According to DFT (r2SCAN), TiTaNbRu9 [P4mm] has a volume of 14 Å³ per atom.

According to PBE+U, K₃PtFeO₄ [Cmcm] has a volume of 19 Å³ per atom.

At the PET-OMAD-S (machine-learned potential) level, Na3HfF8 [Cmcm] (-4.5% biaxial strain in the (010) plane) shows a volume of 14 Å³ per atom.

According to DFT (PBEsol), B₄N₃As [Pmm2] ((100) in-plane biaxial strain of -0.5%) has a volume of 7 Å³ per atom.

At the DFT (PBEsol) level, NbMoN2 [P-3m1] shows a volume of 10 Å³ per atom.

At the DFT (PBEsol) level, Ag₂PtSn [F-43m] shows a volume of 17 Å³ per atom.

At the SevenNet-0 (machine-learned potential) level, ordered Mg₀.₇₅Zn₀.₂₅O [R-3m] (uniaxial strain ∥ [0001]: +0.5%) shows a volume of 10 Å³ per atom.

At the SevenNet-0 (machine-learned potential) level, CoIrPt₂CuAl₅ [Pm] shows a volume of 14 Å³ per atom.

At the DFT-LDA level, HfWN [Cm] shows a volume of 13 Å³ per atom.

At the MACE-MPA-0 (machine-learned potential) level, MnFe₆Pd [P4/mmm] shows a volume of 12 Å³ per atom.

At the PET-OMat-S (machine-learned potential) level, TiNiSi₂ [P4/mmm] ((001) in-plane biaxial strain of -3%) shows a volume of 12 Å³ per atom.

Measurements on HfSiO4 (I41/amd) find a volume of 10.73 Å³/atom (diffraction). At the DFT (r2SCAN) level, HfSiO₄ [P-6m2] shows a volume of 23 Å³ per atom.

In the lab, KTaO3 (Pm-3m) shows a volume of 12.69 Å³/atom (298 K, diffraction). At the vdW-DF2 level, KTaO₃ [Pm-3m] shows a volume of 14 Å³ per atom.

At the PBE+D3(BJ) level, InAlO₃ [Pm-3m] (under 6 GPa) shows a volume of 10 Å³ per atom.

At the WC level, GeHf₃O₈ [Immm] shows a volume of 12 Å³ per atom.

According to CHGNet 0.3.0 (machine-learned potential), Si6C5Ge [Cm] (-1.6% uniaxial strain along [001]) has a volume of 12 Å³ per atom.